Computed values

According to r2SCAN+U, orthorhombic caesium tungstate [Pnma, no. 62] (nonmagnetic calculation) has an E_f of -2.32 eV/atom.
According to optB86b-vdW, InI3 [C2/m] has a calculated Eg^dir of 1.86 eV.
Experimentally, K3SbSe4 (R3c) has a volume of 31.74 Å³/atom (diffraction). According to HSEsol, K3SbSe4 [R3c] has a volume per atom of 31.8 Å3/atom.
At the r²SCAN level, rhombohedral RuReO6 [R-3, no. 148] shows an E_f of -1.32 eV/atom.
At the r²SCAN level, LiBeAs [P4/nmm] shows a modulus of rigidity of 37.6 GPa and a Young modulus of 92 GPa.
At the the learned potential PET-MAD, at its own relaxed structure and not DFT's level, orthorhombic Y4Pt4In3 [Pbam, no. 55] shows a volume V after geometry optimisation with a machine-learned force field of 21.83 Å3/atom, an E_f (MLIP energies, MLIP-relaxed geometries) of -1.010 eV/atom and a MLIP energy above competing phases (MLIP-relaxed structures) of 160 meV per atom.
According to HSE06, KO2 [Immm] has a calculated energy gap of 1.80 eV.
According to r²SCAN, orthorhombic trigermanium tetranitride [Cmmm, no. 65] has a calculated energy gap of 0.44 eV.
According to r²SCAN, tetragonal LaMnFeS4 [P4/nbm, no. 125] has a calculated Eg^dir of 1.36 eV.
At the GGA-PBE level, Cr4Mn3As3 [I4/mmm] shows an E_f of -0.04 eV/atom.
At the r²SCAN level, W4CoOs [I422] shows a calculated density of 18.08 g/cm³, a formation energy with respect to competing phases of 222 meV per atom, an E_coh per atom of 7.24 eV/atom and a Fermi-level density of states of 0.80 per eV per atom.
At the r²SCAN level, cubic Ba2MnTiO6 [Fm-3m, no. 225] shows a magnetic moment of 0.00 μB per atom.
At the r2SCANh level, cubic Tl3NbS4 [I-43m, no. 217] shows a magnetic moment of 0.00 μB per atom.
According to r2SCAN+rVV10, CsSrBi [P63/mmc] has a modulus of rigidity of 17.3 GPa and a Young modulus of 41.7 GPa.
According to r²SCAN, monoclinic NaAgO2 [C2/m, no. 12] has a calculated density of 5.20 g/cm³ and a formation energy with respect to competing phases of 25 meV per atom.
Experiment gives CePd2As2 (tetragonal ThCr2Si2-type, I4/mmm) a saturation moment per atom of 0.4 μB (single crystal, in a saturating field, 2 K, isothermal magnetisation). According to GGA-PBE, tetragonal CePd2As2 [P4/nmm, no. 129] has a largest site-resolved magnetic moment of 0.85 μ_B, a saturation magnetisation μ_0M_s of 0.00 T, an unsigned degree of spin polarisation at EF of 0.0 % and an energy gain of the FM state over the most stable alternative spin configuration of -6 meV per magnetic atom.
According to HSE06, rhombohedral FeAlO3 [R3c, no. 161] has a calculated energy gap of 3.85 eV.
When CaCO3 (Pnma) is measured, the volume is 11.35 Å³/atom (diffraction). According to GGA-PBE, aragonite calcium carbonate has a volume per atom of 11.7 Å3/atom.
At the HSE06 level, hexagonal RbMg(CO3)F [P-6c2, no. 188] shows an E_f of -2.33 eV/atom.
According to r²SCAN, monoclinic calcium pyrovanadate [C2/m, no. 12] has a volume per atom of 14.7 Å3/atom.
At the r²SCAN level, tetragonal Sr4MnBi3O [P4/nmm, no. 129] shows a volume per atom of 31.0 Å3/atom.
At the HSE06 level, Cs2TiCl4F2 [C2/m] shows a calculated energy gap of 3.54 eV.
According to GGA-PBE, Ti9S10 [P-6m2] has a largest site-resolved magnetic moment of 0.37 μ_B, a saturation magnetisation μ_0M_s of 0.05 T, an unsigned degree of spin polarisation at EF of 45 % and an energy gain of the FM state over the most stable alternative spin configuration of 0.0 meV per magnetic atom.
According to r²SCAN, SrYNiGe3 [Cmmm] has an E_f of -0.71 eV/atom.
At the r²SCAN level, orthorhombic Ca2PdPt2Be [Pbcm, no. 57] shows a volume per atom of 17.3 Å3/atom.
According to GGA-PBEsol, CsGaH4 [Pnma] has a fraction of the positive thermal expansion canceled by negative-Grüneisen modes at 300 K (PBEsol) of 0.0 %.
At the r²SCAN level, orthorhombic CsTiF4 [Imma, no. 74] shows an E_f of -3.47 eV/atom.
According to HSE06, tetragonal sodium hexafluorophosphate [I4/m, no. 87] has a calculated Eg^dir of 9.87 eV.
According to r²SCAN, orthorhombic KMn2Zn2As3 [Pmmm, no. 47] has a calculated density of 4.81 g/cm³ and an E_coh per atom of 2.84 eV/atom.
At the r2SCAN+U level, tetragonal Tl2V2Cl5F [P4/mmm, no. 123] shows an incompressibility of 43 GPa.
Experimentally, InF3 (R-3c) has a band gap of 8.2 eV. According to GGA-PBE, InF3 [Fd-3m] has a calculated Eg^dir of 4.32 eV.
At the r²SCAN level, rhombohedral Cu2MgO4 [R-3m, no. 166] shows a largest site-resolved magnetic moment of 0.93 μ_B, a saturation magnetisation μ_0M_s of 0.00 T and an energy gain of the FM state over the most stable alternative spin configuration of -11.8 meV per magnetic atom.